DFT results

| Crystal | Symmetry | Case | Functional | Remark | Result | observed |
|---|---|---|---|---|---|---|
| InB$_{3}$N$_{3}$As | No. 25 | - | PBE+D3(BJ) | - | lattice constant a 2.611 Å; lattice constant c 8.315 Å; density 2.959 g/cm³; mean distance to the nearest neighbour 1.555 Å; shortest distance from In to its first shell of neighbours 2.216 Å; longest distance from In to its first shell of neighbours 2.216 Å | - |
| GeSi$_{4}$ | No. 166 | [1$\bar{1}$00] axis strained uniaxially by -1.5% | Tersoff (force field) | - | energy relative to the unstrained cell 2.013 meV/atom; uniaxial stress, positive in tension -2.099 GPa | - |
| NiSb | No. 216 | - | PBE | - | volume 23.2 Å³ per atom | NiSb (P63/mmc): volume = 17.28 Å³/atom (diffraction) |
| double perovskite Cs$_{2}$CuBiCl$_{6}$ | No. 225 | pressure: 8 GPa | PBEsol | without LO-TO splitting | highest zone-center phonon frequency 359 cm⁻¹ | - |
| W3HfS8 | P-6m2 | - | GFN1-xTB (tight binding) | - | volume 18.1 Å³ per atom | - |
| MoPN$_{3}$ | No. 38 | - | PBEsol | - | lattice constant a 2.746 Å; lattice constant b 5.319 Å; lattice constant c 9.049 Å; density 4.245 g/cm³; mean distance to the nearest neighbour 1.707 Å | - |
| monoclinic ZrO$_{2}$ | No. 14 | under +2.4% shear between [010] and [001] | PET-OMat-S (machine-learned potential) | - | energy relative to the unstrained cell 1.734 meV/atom; shear stress 1.921 GPa | - |
| RuRhCo2Al4 | Pmm2 | +0.8% uniaxial strain along [010] | PET-OMat-S (machine-learned potential) | - | volume 12.7 Å³ per atom | - |
| GaBSb$_{2}$ | No. 8 | - | PET-MAD-S 1.6 (machine-learned potential) | doubtful: it relaxed to a cell whose proportions differ from the given one's by over 8% | volume 20.5 Å³ per atom | - |
| La$_{2}$LuAlO$_{6}$ | No. 12 | - | PBE0@PBE | - | computed band gap 6.69 eV | - |
| ScTaO4 | Cmmm | -0.8% biaxial strain in the (001) plane | PBEsol | - | longest distance from Sc to its first shell of neighbours 2.125 Å; strain normal to the (001) plane 0.487 % | - |
| Nb$_{4}$Al$_{3}$C$_{6}$ | No. 194 | - | MACE-MPA-0 (machine-learned potential) | - | lowest optical phonon at the zone centre (negative if imaginary) 40.96 cm⁻¹ | - |